WV3O8 [Pmmm] by PET-OMat-S (machine-learned potential) (remark: doubtful: it relaxed to a cell whose proportions differ from the given one's by over 8%) → cell volume per atom 11 Å³/atom
Ti2CuAl [Pmmm], on the lattice of Mn2CuAl by GGA-PBEsol → density of states N(E) averaged over approximately EF ± 0.2 eV 0.956 states/eV per atom, avg. Fermi velocity vF 2.922 10⁵ m/s
Li2SrNb2O7 [I4/mmm], +1% uniaxial strain along [001] by GGA-PBE → cell volume per atom 12 Å³/atom [lab value: unstrained Li2SrNb2O7 (I4/mmm): volume 11.76 Å³/atom (diffraction)]
LuBiTi2O6 [P4/mmm, no. 123] by DFT-LDA → wavenumber of the lowest-lying optical phonon at the Brillouin zone centre (negative if imaginary) -116.2 cm-1
Sn5SSe2Te2 [Cm, no. 8] by PET-OMat-S (machine-learned potential) → formation energy per atom -0.4 eV per atom
InZnSiN3 [Cc, no. 9], (001) plane strained biaxially by +2.4%, remaining dimensions unchanged by r2SCAN meta-GGA (remark: doubtful) → mh* (harmonic average over directions) 0.823 m0
PbSnS2 [R-3m, no. 166], (11-20) plane strained biaxially by +1% by PBEsol0 (remark: doubtful: the step to a band edge, which was taken from another method's bands, may not hold here) → theoretical band-gap energy 0.0 eV [lab value: unstrained PbSnS2 (Pnma): optical gap 1.05 eV]
ordered Sc0.5In0.5N [R-3m, no. 166], P = 6 GPa by rev-vdW-DF2 → cell volume per atom 12 Å³/atom